[r²SCAN with HSE06 band edges] CrVO4-type indium phosphate, F(O) center, Wyckoff position 8f (0, 0.25, 0.06) (remark: further charges may be stable): free-to-bound emission linewidth at 300 K (hole capture in charge state 0) = 0.81 eV
[DFT-r2SCAN] Ti8GaC4 (I4/m), (110) surface, ending in Ga over Ti: E_vac − E_F = 3.78 eV
[r²SCAN with HSE06 band edges] C (Fd-3m), interstitial Mg (remark: further charges may be stable): unpaired electron number in the q = +2 state = 0.00, unpaired electron number in the q = +1 state = 1, unpaired electron number in the q = 0 state = 0.00
[DFT-r2SCAN] SrAg2Ge2 (I4/mmm), (001) surface, ending in half a plane of Ag over Ge: surface energy per unit area = 1.03 J m⁻²
[DFT-HSE06] GaInCu2Te2Se2 (No. 5), Mg(Cu) center, 2b (0, 0.27, 0.5): (0/+) charge transition level above the VBM = 0.97 eV, donor ionization energy (0/+) = 0.00 eV
[r²SCAN+U] YMoO4 (C2/c), (010) surface, ending in 2 O over Y, from the bulk band edges: IP = 5.81 eV
[r²SCAN with HSE06 band edges] BiYO4 (No. 13), V(Bi) center: (2+/3+) charge transition level above the VBM = 0.42 eV, (2+/3+) charge transition level below the CBM = 1.74 eV
[r²SCAN+U] rhombohedral CoZrF6 (R-3), (01-12) surface, ending in half a plane of F over 2 F and CoZr, from the bulk band edges: CBM depth below vacuum = 4.09 eV
[DFT-HSE06] C12H10Dy2O16(100) (No. 2), terminated by H over H, HO (out of DyCHO3), O (out of HO), H (out of HO), O, DyCO2 (out of DyCHO3), H and 2 C, from the bulk band edges (remark: 4f levels left out): CBM depth below vacuum = 1.82 eV
[r²SCAN+rVV10 with HSE06 band edges] GaAgTeSe (No. 9), V(Se) center, under the most favorable growth conditions for the defect: E_form at the VBM (q = +2) = 1.66 eV, E_form at the VBM (q = +1) = 2.44 eV, E_form at the VBM (q = 0) = 2.14 eV, E_form at the VBM (q = -1) = 2.58 eV, E_form at the VBM (q = -2) = 3.67 eV
[DFT-HSE06] epsilon-gallium telluride(0001), terminated by Te over Ga, from the bulk band edges: CBM depth below vacuum = 3.76 eV
[r²SCAN+rVV10] SrMo2O11Se2 (No. 2), V(O)[0] center, Wyckoff position 2i (0.17, 0.48, 0.34), O-rich limit: formation energy E_f = 2.66 eV
[r²SCAN with HSE06 band edges] tungsten trioxide (No. 14), Ni(i) center, under the most favorable growth conditions for the defect: E_form (E_F at midgap) = -1.43 eV
[DFT-r2SCAN] BaPtP2O8(11-2) (No. 12), terminated by O over O and O: E_SS − E_V (filled surface states) = 0.22 eV, empty surface state depth below E_C = 1.27 eV, average surface stress (f_xx + f_yy)/2 (positive in tension) = 1.1 N/m
[DFT-r2SCAN] Al4Hf2C5(0001) (No. 166), terminated by Al over C: average surface stress (f_xx + f_yy)/2 (positive in tension) = 2.5 N/m
[DFT-HSE06] disilicon dinitride oxide (No. 36), H(i)–V(O) center: association energy (n-type limit, E_F = E_c, positive means attraction) = -0.10 eV
[DFT-r2SCAN] Al3GaN4 (No. 6): calculated band gap E_g = 4.15 eV [experimental value: Al3GaN4 (alloy, P63mc): band gap 5.2 eV (film, doped, 295 K, photoluminescence)]
[r²SCAN with HSE06 band edges] monoclinic copper germanium sulfide, Ge(S) center, Wyckoff position 4a (0.38, 0.08, 0.13) (remark: further charges may be stable): unpaired electron number in the q = -1 state = 1
[r²SCAN+rVV10 with HSE06 band edges] CdCON2H4Cl2 (No. 2), V(Cl) center, Wyckoff 2i, x = 0.29, y = 0.5, z = 0.68, at equilibrium with the decomposition phases: E_form at the VBM (q = +1) = -1.44 eV, E_form at the VBM (q = 0) = 1.96 eV, E_form at the VBM (q = -1) = 4.90 eV
[r²SCAN with HSE06 band edges] SrTeO4 (Pbcn), Cl on O's site, site 8d at 0.21 0.33 0.13, in the growth that favours it most (remark: further charges may be stable): E_form (E_F at midgap) = 1.12 eV
[DFT-HSE06] IGZO (No. 10), F(i)–Hf(In) center, ordered alloy structure (remark: the host may rearrange around Hf_In–F_i(+1); Hf_In–F_i can rearrange into a lower defect): total magnetisation (charge state +1) = 1 Bohr magnetons
[DFT-r2SCAN] AlMgAgF6(10-12) (No. 163), terminated by 3 F over F, from the bulk band edges: IP = 7.02 eV
[DFT-r2SCAN] Cr2FeTe4(100) (No. 12), terminated by half a plane of Fe over 2 Te: outward relaxation of surface Fe atoms relative to the slab center = -0.52 Å
[r²SCAN+U] Cr3Sr4O10 (No. 139): volume per atom = 11.9 Å3/atom
[DFT-r2SCAN] GdPd2Si (Pnma), (010) surface, ending in Pd over GdSi: outward relaxation of surface Pd atoms relative to the slab center = -0.15 Å
[DFT-r2SCAN] Bi2WO6 (Pca21): calculated band gap E_g = 2.57 eV
[r²SCAN with HSE06 band edges] Ga2Sr3P4 (No. 15), Ga(P) center, 8f site at (0.12, 0.32, 0.02), most favorable growth conditions for the defect: E_form at the VBM (q = +2) = 1.35 eV, E_form at the VBM (q = +1) = 1.47 eV, E_form at the VBM (q = 0) = 1.83 eV, E_form at the VBM (q = -1) = 2.53 eV, E_form at the VBM (q = -2) = 3.97 eV
[DFT-r2SCAN] eta-Fe3Mo3N, dilute limit of Si doping (remark: it replaces Fe): solution energy referenced to the solute chemical potential at saturation = -0.21 eV, volume change of the host lattice = -1.7 Å³ per solute atom
[r²SCAN+rVV10] Zn0.625Cd0.375S (No. 186), random mixed crystal: volume per atom = 21.3 Å3/atom
[DFT-r2SCAN] BaSiB2Se6 (P1), neutral B vacancy, site 1a at 0.61 0.47 0.2, B-rich: formation energy E_f = 1.85 eV
[DFT-r2SCAN] pucherite (bismuth vanadate), (010) face, terminated by 2 O over Bi, from the bulk band edges: IP = 7.64 eV
[r²SCAN+U] NiAs2O6(0001) (No. 162), terminated by half a plane of Ni over 3 O: surface energy per unit area = 0.94 J m⁻²